Computed values

| crystal | space group | case | observed | functional | result |
|---|---|---|---|---|---|
| SrAuSi3 | I4mm | neutral N interstitial, under +0.75% of biaxial strain in the (001) plane (on the ordered crystal's own axes), 25-atom cell | - | DFT (PBEsol) | largest displacement of a host atom 0.413 Å |
| orthorhombic MgSiN2(010) slab | - | 16.2 Å film | - | DFT (PBEsol) | electron affinity χ 2.48 eV |
| PbTe | Fm-3m | (110) surface, 9.0 Å film | bulk PbTe (rocksalt, Fm-3m): smallest direct gap 0.32 eV (300 K) | RPBE | calculated smallest direct gap 1.011 eV |
| orthorhombic InS(001) slab | Pnnm, orthorhombic | 5.9 Å film | bulk InS (orthorhombic, Pnnm): band gap 2.11 eV (single crystal, 10 K, optical absorption) | HSE06@PBE | calculated Eg 1.38 eV |